Computed values

1. antifluorite Na2S (Fm-3m, #225): PBEsol (remark: without LO-TO splitting) ω_max(Γ) 206 cm-1
2. CaBi2O6 (P-31m): r2SCAN (remark: without LO-TO splitting) ω_max(Γ) 577 cm-1
3. L12 Pt3Ti, at 12 gigapascals: MEAM (force field) (remark: without LO-TO splitting) ω_max(Γ) 329 cm-1
4. monoclinic HfSc2MgN4 (P2/m, #10): r2SCAN (remark: without LO-TO splitting) ω_max(Γ) 689 cm-1
5. tetragonal AgCuY2C (P4/mmm, #123): optB88-vdW (remark: without LO-TO splitting) ω_max(Γ) 655 cm-1
6. Na2Li2SSe (P4mm): PBEsol (remark: without LO-TO splitting) ω_max(Γ) 426 cm-1
7. CsPbCO3F (P-6m2), +1% biaxial strain in the (0001) plane: PET-OMat-S (machine-learned potential) (remark: without LO-TO splitting) ω_max(Γ) 1381 cm-1 [observed: unstrained CsPbCO3F (P-6m2): highest zone-centre phonon = 1407 cm⁻¹ (vibrational spectroscopy)]
8. rhombohedral Zn4MgS2Se3 (R3m, #160): HSE06 (remark: without LO-TO splitting) ω_max(Γ) 355 cm-1
9. Al3InAs4 (P-43m), at 3 GPa: BLYP (remark: without LO-TO splitting) ω_max(Γ) 357 cm-1
10. tetragonal Zn3AuPt2 (P4/mmm, #123), at 4.5 gigapascals: PBEsol (remark: without LO-TO splitting) ω_max(Γ) 224 cm-1
11. MgYNi4 (F-43m): PET-OMat-S (machine-learned potential) (remark: without LO-TO splitting) ω_max(Γ) 300 cm-1
12. trigonal SnPb5S5Te (P3m1, #156): r2SCAN (remark: without LO-TO splitting) ω_max(Γ) 243 cm-1
13. orthorhombic NiCo4 (Immm, #71): r2SCAN (remark: without LO-TO splitting) ω_max(Γ) 255 cm-1
14. monoclinic NaO2Cl (C2/c, #15), ε_[001] = +0.5%, uniaxial: r2SCAN+D3(BJ) (remark: without LO-TO splitting) ω_max(Γ) 844 cm-1
15. orthorhombic Fe2Ir2CaSrSi4 (C222, #21), using the SrCaIr2Fe2Ge4 cell parameters: PET-OMat-S (machine-learned potential) (remark: without LO-TO splitting) ω_max(Γ) 429 cm-1
16. matlockite-type SrFI: r2SCAN (remark: without LO-TO splitting) ω_max(Γ) 297 cm-1
17. cubic ScGd3C (Pm-3m, #221), using the Gd3ScO cell parameters: r2SCAN (remark: without LO-TO splitting) ω_max(Γ) 230 cm-1
18. cubic BaSi2: vdW-DF3-opt2 (remark: without LO-TO splitting) ω_max(Γ) 356 cm-1 [observed: BaSi2 (orthorhombic, Pnma): highest zone-centre phonon = 486 cm⁻¹ (film, Raman microscopy)]
19. orthorhombic Ti2Hf2CN3 (Pmmm, #47): PBEsol (remark: without LO-TO splitting) ω_max(Γ) 710 cm-1
20. orthorhombic AlIn3P3Sb (Pmm2, #25), using the In3AlAs3Sb cell parameters: r2SCAN (remark: without LO-TO splitting) ω_max(Γ) 343 cm-1
21. tetragonal ZnPdV4 (P4/mmm, #123): PET-OMat-S (machine-learned potential) (remark: without LO-TO splitting) ω_max(Γ) 289 cm-1
22. orthorhombic SnCdO3 (Cmcm, #63): HSE06 (remark: without LO-TO splitting) ω_max(Γ) 679 cm-1
23. orthorhombic Zn4BeSeTe4 (Imm2, #44), -1.5% equibiaxial strain in (001): PBEsol (remark: without LO-TO splitting) ω_max(Γ) 458 cm-1
24. CaTl2I4 (C2/m): PBEsol (remark: without LO-TO splitting) ω_max(Γ) 179 cm-1